DFT (r2SCAN) gives lithium azide in C2/m, no. 12 a volume per atom of 10.7 Å³ per atom.
MACE-MPA-0 (a learned potential that was trained on PBE), at its own relaxed structure and not DFT's gives CaC2-type lanthanum dicarbide a volume per atom of 17.2 Å³ per atom. In the lab, LaC2 (I4/mmm) shows a volume of 16.95 Å³/atom (diffraction).
revPBE predicts that filled skutterudite CeRu₄P₁₂ has a volume per atom of 15.7 Å³ per atom.
RPBE predicts that B2 LaMg has a volume per atom of 32.4 Å³ per atom. Experimentally, it has a volume of 31.29 Å³/atom (diffraction).